Calculated properties

Task: estimate the MACE-MPA-0 (machine-learned potential) result for SrMgCdN2 (space group I4mm).
Answer: ΔH_f -0.19 eV per atom

Task: estimate the r²SCAN result for MgYPdGa (space group F-43m).
Answer: mean atomic volume 19.5 Å^3/atom

Task: estimate the r²SCAN result for NbO2 (niobium oxide) (space group Pa-3, #205).
Answer: mean atomic volume 10.8 Å^3/atom
Experimentally, NbO2 (I41/a) has a volume of 11.72 Å³/atom (diffraction).

Task: estimate the r2SCAN+rVV10 result for the W-Co compound WCo2 (space group Fd-3m, #227).
Answer: mean atomic volume 12.2 Å^3/atom

Task: estimate the vdW-DF2 result for ordered Hf0.5Ti0.5Se2 (space group P2/m, #10) (at p = 2 GPa).
Answer: DOS near E_F (about ±0.2 eV) 0.200 states/eV per atom

Q: What does r²SCAN give for YSeO (space group Cmce)?
A: The reciprocal of the direction-averaged inverse hole effective mass is 0.399 m_e.

Task: estimate the r²SCAN result for the Ni-Cu compound Ni4Cu3 (space group R3, #146) (cell parameters taken from Pt4Cu3).
Answer: net magnetization 0.37 μ_B/atom

Task: estimate the rev-vdW-DF2 result for Ni3Zn3Ga (space group R-3m).
Answer: mean atomic volume 13.2 Å^3/atom